- As2Ga5P3 (space group No. 5), (100) surface plane, 17.5 Å slab: HSE06@PBE conduction band minimum below the vacuum level 3.41 eV
- beta-bismuth orthotantalate, Zn substitutional on Bi (ZnBi) (site 2 of 2), 1/4 substitution: HISS calculated largest gap near EF 3.797 eV, calculated HOMO-LUMO gap 0.658 eV, net magnetic moment of the simulation cell (spin only) 1 μ_B, largest local magnetic moment (spin contribution) 0.228 μ_B; vs experiment: undoped BiTaO4 (P-1): band gap 3.06 eV (powder, UV-vis diffuse reflectance)
- TbAgTe2 (space group P-421m), (001) surface, 9.4 Å film: r2SCAN (remark: not the ground state) largest local magnetic moment (spin contribution) 5.841 μ_B
- Sc-Rh-In compound Sc2RhIn8 (space group No. 123), neutral In vacancy (VIn) (site 3 of 3), 33-atom cell, chemical potentials of the pure elements: MS-B86bl (remark: doubtful: it includes the strain energy of another functional's geometry) ΔEf 1.16 eV
- Ag2GeMgSe4 (space group No. 82), (100) surface plane, 11.9 Å slab: HISS E_vac − E_VBM 6.97 eV
- NOTi6 (space group No. 148), neutral Ti vacancy (VTi), 32 atoms/cell: rMS-RPBEl electronic DOS in a window of about ±0.4 eV centered on the Fermi energy 0.761 states/eV per atom
- TeO3 (space group P6322), neutral Te vacancy, 48-atom cell: LDA calculated HOMO-LUMO gap 0.000 eV
- Cd3Hg3S4Se2 (space group P3m1), As substituting for Se (next to 4 Cd), 1 in 6: PBEsol substitution energy 2.00 eV
- tin germanide (Sn3Ge2) (space group No. 8), Sb substitutional on Sn (SbSn) (site 6 of 6), 1/18 substitution: PBEsol electronic DOS in a window of about ±0.4 eV centered on the Fermi energy 0.436 states/eV per atom
- Al3AsN2 (space group No. 186), neutral Al vacancy (VAl) (next to 1 N), 48 atoms/cell: r2SCAN largest displacement magnitude among host-lattice atoms 0.418 Å
- Ba-Zn-Sn compound BaZnSn (space group No. 194): r2SCAN unit-cell edge length a 4.692 Å, lattice constant c 9.982 Å, mass density 5.610 g/cm³, mean distance to the closest neighbouring atom 3.033 Å, separation of the closest pair of atoms 2.709 Å; vs experiment: a = 4.699, c = 9.843 Å (diffraction)
- Mg-Zn-Ga compound Mg6ZnGa (space group No. 139), Li substitutional on Ga (LiGa), 1/5 substitution: SevenNet-0 (machine-learned potential) substitution energy -0.02 eV